Q: What does PBEsol give for WC (P63mc)?
A: The density of states within about 0.2 eV of the Fermi level is 0.237 states/eV per atom.

Q: What does MACE-MPA-0 (machine-learned potential) give for Ba2NbSnO6 (P4/mmm)?
A: The shear modulus (Hill average) is 74.50 GPa, the Young's modulus (Hill average) is 181.9 GPa, the Poisson's ratio (Hill average) is 0.221, the longitudinal speed of sound in a polycrystal is 5.635 km/s, the transverse speed of sound in a polycrystal is 3.374 km/s and the elastic Debye temperature is 452.9 K.

Task: estimate the LDA result for Cu2GaAlO4 (P-3m1).
Answer: lowest optical phonon at the zone centre (negative if imaginary) 67.19 cm⁻¹

Q: What does LDA give for SnSi6C7 (R3m) (remark: doubtful: it includes the strain energy of another functional's geometry)?
A: The formation energy is -0.03 eV per atom.

Task: estimate the PBE+D3(BJ) result for As2Se3 (C2/m).
Answer: volume 22.9 Å³ per atom
Experimentally, it has a volume of 23.13 Å³/atom (diffraction).

Task: estimate the revPBE+D3(BJ) result for Ga2Al3As5 (I-4m2) (biaxially strained by +1.6% in the (001) plane).
Answer: hole mass (harmonic mean over directions) 0.196 m_e, energy relative to the unstrained cell 3.934 meV/atom and mean in-plane stress, positive in tension 1.728 GPa

Task: estimate the PBEsol result for BaNi2Sb2O8 (R3).
Answer: largest spin moment on one atom 1.466 μB

Q: What does GFN1-xTB (tight binding) give for SnSi3Ge4 (Pm)?
A: The volume is 24.2 Å³ per atom.

Q: What does CHGNet 0.3.0 (machine-learned potential) give for CdCuO2 (P4/mmm) (remark: without LO-TO splitting)?
A: The highest zone-center phonon frequency is 451 cm⁻¹.

Q: What does LDA give for MoN (P63/mmc)?
A: The density of states within about 0.2 eV of the Fermi level is 0.401 states/eV per atom.

Q: What does PET-OMat-S (machine-learned potential) give for CsRbGeI6 (F-43m)?
A: The shear modulus (Hill average) is 3.50 GPa, the Young's modulus (Hill average) is 9.50 GPa, the elastic constant C11 is 13.32 GPa, the elastic constant C12 is 9.96 GPa and the elastic constant C44 is 5.69 GPa.

Task: estimate the PBE result for BaSrTi2O6 (Pm).
Answer: formation energy -3.13 eV per atom

Q: What does SevenNet-0 (machine-learned potential) give for Ag11CuSn4 (Pm) (biaxially strained by -1% in the (001) plane)?
A: The energy relative to the unstrained cell is 0.656 meV/atom and the mean in-plane stress, positive in tension is -0.537 GPa.

Q: What does PBE give for Ti2C (R-3m)?
A: The lowest optical phonon at the zone centre (negative if imaginary) is 262.0 cm⁻¹.

Task: estimate the PBEsol result for NaTiAs (P4/nmm) (cell parameters taken from NaMnAs).
Answer: bulk modulus 68 GPa

Q: What does SevenNet-l3i5 (machine-learned potential) give for MgZn3GeO6 (R3m)?
A: The volume is 11.7 Å³ per atom.

Task: estimate the r2SCAN result for TaTi2W4Al (P4/mmm).
Answer: density of states within about 0.2 eV of the Fermi level 1.101 states/eV per atom

Q: What does vdW-DF-C09 give for TiSe (P63/mmc) (biaxially strained by +2.4% in the (0001) plane)?
A: The volume is 17.6 Å³ per atom.
In the lab, unstrained TiSe (P63/mmc) shows a volume of 17.06 Å³/atom (diffraction).

Task: estimate the CHGNet 0.3.0 (machine-learned potential) result for KCr3O8 (C2/m) (uniaxially strained by +2% along [001]).
Answer: volume 16.1 Å³ per atom
Experimentally, unstrained KCr3O8 (C2/m) has a volume of 14.89 Å³/atom (diffraction).

Task: estimate the HSE06 result for Cs2AgScCl6 (P-3m1).
Answer: theoretical band gap 4.43 eV

Q: What does optB86b-vdW give for TaN (Fm-3m) (cell parameters taken from VN)?
A: The theoretical band gap is 0.00 eV.
Experiment gives unstrained TaN (ε, hexagonal, P-62m) a band gap of 0 eV (a metal, no gap).

Task: estimate the r2SCAN result for Al3InN2As2 (P3m1) (P3m1 order with 6% unlike pairs) (remark: doubtful: it includes the strain energy of another functional's geometry).
Answer: energy relative to the P3m1 order with 22% unlike pairs 55.51 meV/atom

Task: estimate the PBE+U result for SrMn2VO6 (C2/m).
Answer: lattice constant a 22.02 Å, lattice constant b 3.868 Å, lattice constant c 5.999 Å and β of the conventional cell 104.1 °

Task: estimate the r2SCAN result for Ga8P3As3Sb2 (Pm).
Answer: hole mass (harmonic mean over directions) 0.138 m_e